DFT results

Compound; Symmetry; Method; Net magnetic moment [μB per atom]; experiment
Au1 N1 Ti1 Zr2; P4/mmm; r2SCAN; 0.00; -
MgMnRhPt; F-43m; r2SCAN; 1.15; -
C14 NbMn₂; -; r2SCAN; 0.00; -
Al4 Fe1 Ni1 Y2; Amm2; r2SCAN; 0.00; -
ordered Zr₁.₅Ti₀.₅Sn; Ibam; r2SCAN; 0.00; -
B3 Mn5; I4/mcm; r2SCAN; 1.08; -
B2 Fe1 Mn1; Pmn2₁; r2SCAN; 1.04; B2 Fe1 Mn1 (alloy, Pnma): saturation moment per atom = 0.6816 μB (magnetometry)
Cr1 Se4 Tl5; C2/m; r2SCAN+rVV10; 0.00; -
Sc8Fe2Zn; Imm2; r2SCAN; 0.00; -
Hf2ZrFe; Cmcm; r2SCAN; 0.00; -
Fe6 Ge6 Yb1; P6/mmm; r2SCAN; 0.00; -
Ag2 Cl9 Co1 Rb3; P3̄m1; r2SCAN+U+rVV10; 0.00; -
Ni1 Pd5 Zn2; Pbam; r2SCAN; 0.20; -
F8 Li2 Na1 Ti1; P2/m; r2SCAN; 0.08; -
Ag1 Cl4 O1 Os1; P1̄; r2SCAN+rVV10; 0.08; -
Cl6 K3 Np1; P2₁/c; r2SCAN+rVV10; 0.40; -
Ca1 Cu1 La2; P4mm; r2SCAN; 0.15; -
CoNiPd2; P4/mmm; r2SCAN; 0.90; -
Pu2Ni17; P63/mmc; r2SCAN; 0.06; -
Al2 Ni1 O6 Te1; C2/c; r2SCAN+U; 0.00; -
Cl6 Fe2 Sn1; C2/m; r2SCAN+U; 0.00; -
Ba1 Cl8 Pa1 Tl2; Pmmm; r2SCAN+rVV10; 0.00; -
Bi1 Ca1 Ni1 O5; P2₁/c; r2SCAN+U; 0.00; -
Np1 Rb1 Sn1 Te3; P2₁/m; r2SCAN+rVV10; 0.67; -
Eu1 Ge2 I6; C2/m; r2SCAN+rVV10; 0.78; -
Ge1 La6 Si2; Immm; r2SCAN; 0.14; -
Ag1 Eu1 H6 Ir1; F4̄3m; r2SCAN; 0.78; -
Ac1 Cs2 Cu3 F12; R3̄m; r2SCAN; 0.22; -
Al1 Cr2 Te4; Fd3̄m; r2SCAN+rVV10; 0.99; -
C10H11FeN4O3S; P-1; r2SCAN+rVV10; 0.00; -
Cl6 Hg1 K1 Ru1; P312; r2SCAN+rVV10; 0.00; -
C₅H₆NO₇V₃; P2₁; r2SCAN+rVV10; 0.00; -